DFT results

Task: estimate the SevenNet-l3i5 (machine-learned potential) result for AgSe8Ti6 (space group R-3).
Answer: lowest zone-center optical phonon frequency (negative if imaginary) -40.58 cm⁻¹

Q: What does PET-MAD-S 1.6 (machine-learned potential) give for CsKH2I4 (space group I422)?
A: The lowest zone-center optical phonon frequency (negative if imaginary) is 22.65 cm⁻¹.

Q: What does DFT (r2SCAN) give for Au2CuGa (space group Fm-3m)?
A: The density is 14.23 g/cm3, the average nearest-neighbor distance ⟨d_NN⟩ is 2.714 angstrom, the lattice constant a is 6.267 angstrom and the average distance from the Ga site to its 8 nearest neighbors is 2.714 angstrom.

Q: What does DFT (r2SCAN) give for Al3BN5Sc (space group Cm)?
A: The electron band mass is 0.61 m_0.

Q: What does PET-OMat-S (machine-learned potential) give for MnCo2Zn (space group Fm-3m)?
A: The B_0 is 169 GPa.

Q: What does r2SCANh give for scandium oxyiodide (ScOI) (space group C2/m) (-3% biaxial (100) strain at constant perpendicular cell length)?
A: The theoretical smallest valence-to-conduction band gap at the same k-point is 3.308 eV.

In the lab, unstrained MoGe2 (Pnma) shows a volume of 15.65 Å³/atom (diffraction).
Task: estimate the DFT (r2SCAN) result for β-MoGe2 (space group I4/mmm) (-1.2% biaxial strain in the (100) plane).
Answer: V/N 14.8 Å³/atom

Q: What does DFT (r2SCAN) give for Ru6Al4SiGe (space group C2/m) (-0.5% uniaxial strain along [100])?
A: The V/N is 13.1 Å³/atom.

Q: What does TPSS give for CNVZr (space group R3m) ([0001] axis strained uniaxially by -1%)?
A: The V/N is 10.6 Å³/atom.

Q: What does DFT (PBEsol) give for Ga2GeMgO6 (space group R-3)?
A: The median optical excitation energy is 9.868 eV.

In experiments on NiO (rocksalt, Fm-3m), the hole mass is 6 m_e.
Q: What does PBEsol+SOC give for nickel(II) oxide (NiO) (space group R-3m) (remark: doubtful)?
A: The hole effective mass (harmonic mean over directions) is 0.911 m_0.

Task: estimate the vdW-DF2 result for strontium zinc oxide (SrZnO2) (space group R-3m) (-1% (10-10) biaxial strain).
Answer: electron band mass 0.49 m_0

Task: estimate the DFT (LDA) result for AlMgPt2 (space group P4/mmm) ([001] axis strained uniaxially by +0.5%).
Answer: V/N 14.6 Å³/atom

Task: estimate the DFT (r2SCAN) result for GePb4Te5 (space group R-3m).
Answer: V/N 33.2 Å³/atom

Task: estimate the HSE06+D3 result for C2H6Cl5TaTe (space group Cmc21) (+5.4% shear strain between [010] and [001]).
Answer: average nearest-neighbor distance ⟨d_NN⟩ 1.647 angstrom, d_min(Te–first shell) 2.120 angstrom and maximum first-shell Te–neighbour separation r_max 2.122 angstrom

Task: estimate the DD-RSH-CAM result for Br5ClHfRb2 (space group I4mm).
Answer: theoretical electronic band gap 5.94 eV